- In2SbGaAlAs5 (space group Cm): DFT-PBEsol lowest ω_opt(Γ) (< 0 if imaginary) 40.75 cm⁻¹
- Cd3In3P3Se2S (space group Cm), at 1 GPa: DFT-PBEsol calculated smallest direct gap 0.606 eV
- Pt2Ta (space group I4/mmm): PBEsol+SOC calculated energy gap 0.00 eV
- Ba3Al2Zn (space group P4/mmm): DFT-r2SCAN mean atomic volume 35.3 Å³ per atom
- Pt2Cu2Ti (space group I4/mmm): DFT-HSE06 mean atomic volume 14.2 Å³ per atom
- A15 AuV3, -1.6% (110) biaxial strain: DFT-PBEsol D(E) averaged from about 0.2 eV below to about 0.2 eV above E_F 1.699 states/eV per atom, E_strain 6.371 meV per atom, mean in-plane normal stress in the tension-positive convention -4.941 GPa
- HgCs2ClBr3 (space group Immm): DFT-PBEsol v_t (polycrystal) 1.059 km s⁻¹, θ_D^el 106.1 K
- Sc3BiS2Te4 (space group R3m): rVV10 conduction-band effective mass 0.80 m_e
- Pb3SnSTe3 (space group Pmm2): DFT-r2SCAN mean atomic volume 33.1 Å³ per atom
- ScSi2TaO8 (space group I-4): DFT-r2SCAN calculated energy gap 4.04 eV
- ZnCd2CaTe4 (space group I-4): DFT-r2SCAN calculated energy gap 1.70 eV
- SnTiTe4 (space group P3m1): PBEsol+DMFT largest paramagnetic-state d-shell local moment at long times 0.127 μB, largest equal-time local magnetic moment of any d shell 1.514 μB, ratio of the quasiparticle effective mass to the band mass 1.057
- Al2NP (space group Cm), -1% uniaxial deformation along [100]: DFT-PBEsol mean atomic volume 14.6 Å³ per atom
- vanadium digermanide (VGe2) (space group I4/mmm): HSE12s+SOC calculated energy gap 0.00 eV
- AgSbSn2 (space group P4/mmm): r2SCAN+SOC D(E) averaged from about 0.2 eV below to about 0.2 eV above E_F 0.533 states/eV per atom, average Fermi velocity 9.034 10⁵ m/s
- NaCd2InSeS3 (space group Cm): DFT-r2SCAN reciprocal of the direction-averaged inverse hole effective mass 0.493 m_e, highest Γ-point phonon frequency of the simulation cell 311.5 cm⁻¹, E_mix (ref. NaCd2InS4 and NaCd2InSe4, both I-42m) 1.800 meV per atom
- PtMnO4 (space group I4_1md): DFT-r2SCAN (remark: not the ground state; without LO-TO splitting) highest optical phonon frequency at Γ 803 cm⁻¹
- RhLiRbCsBr6 (space group P3m1): DFT-HSE06 mean atomic volume 32.3 Å³ per atom
- Ge4S5Se3 (space group Pm): rVV10 calculated energy gap 0.00 eV
- MoWTa4 (space group P4/mmm): DFT-HSE06 calculated energy gap 0.00 eV
- In2SbTe (space group P4/mmm): PET-OMAD-S (machine-learned potential) lowest ω_opt(Γ) (< 0 if imaginary) 15.38 cm⁻¹
- Zn5CdTe6 (space group R3m): DFT-PBEsol θ_D^el 209.8 K
- CsCl-type CoSc: DFT (LDA) mean atomic volume 14.0 Å³ per atom; vs measured: volume = 15.55 Å³/atom (diffraction)
- In2SiSTe2 (space group P3m1): DFT-PBEsol (remark: doubtful: it relaxed to a cell whose proportions differ from the given one's by over 8%; without LO-TO splitting) highest optical phonon frequency at Γ 235 cm⁻¹